Simulation summary

crystal & symmetry & case & theory & result & expt. \\
\hline
D03 Fe$_3$Ge & - & under biaxial strain of +1% in the (110) plane & PBEsol & average DOS within approximately ±0.2 eV of the Fermi level 0.768 states/eV per atom; ⟨v$_F$⟩ 2.741 10⁵ m/s; spin polarisation near the Fermi level -19.96 %; maximum local spin moment 2.574 μ_B; total energy per atom referenced to zero strain 2.945 meV/atom; mean in-plane stress (negative in compression) 3.946 GPa & unstrained Fe3Ge (Pm-3m): ordered moment 2.2 μB (for Fe, magnetization and Mossbauer spectroscopy) \\
Mg3ZnCd & Imm2 & at 2 GPa & r²SCAN & average DOS within approximately ±0.2 eV of the Fermi level 0.270 states/eV per atom & - \\
Sr$_2$CaLaIr intermetallic & P4/mmm & - & HISS & average DOS within approximately ±0.2 eV of the Fermi level 0.591 states/eV per atom & - \\
Hf$_2$Pd intermetallic & I4/mcm & - & vdW-DF3-opt1 & average DOS within approximately ±0.2 eV of the Fermi level 1.132 states/eV per atom & - \\